DFT results

Formula	Space group	System	Functional	Result	experiment
HfNb2C2	Immm	(103) surface	r2SCAN meta-GGA	surface energy 2.2 J/m2	-
Cu8Cd4Sn3TaTe8Se8	Imm2	-	r2SCAN+rVV10	energy of formation -0.3 eV/atom	-
triclinic copper vanadium oxide Cu7V6O19	P-1	-	r2SCAN+U	net moment 0.0 μB/atom	-
cubic DyTl intermetallic	Pm-3m	-	r2SCAN meta-GGA	volume 27 Å³/atom	volume 26.22 Å³/atom (diffraction)
rhombohedral cesium manganese fluoride Cs4MnF6	R-3c	-	r2SCAN+U	density 4.63 g/cm³; energy above competing phases 18 meV/atom	-
Ca2NiGe2	C2/m	-	DFT (PBEsol)	mean surface energy of the equilibrium shape 0.859 J/m²; share of the equilibrium shape on its main form of face 33 %; flatness of the equilibrium shape 1.25; elongation of the equilibrium shape 1.23; sphericity of the equilibrium shape 0.90; formation energy of a 5 nm particle -0.490 eV per atom	-
tetragonal NiAs2O4	P42/mbc	-	a search for hops corrected in HSE06 (with a learned potential, which alone relaxed some or all structures)	migration barrier for interstitial Cu along the easiest path, by HSE06 0.044 eV	-
aluminum arsenide AlAs	-	-	r2SCAN+rVV10	bulk modulus 77 GPa	bulk modulus 78.1 GPa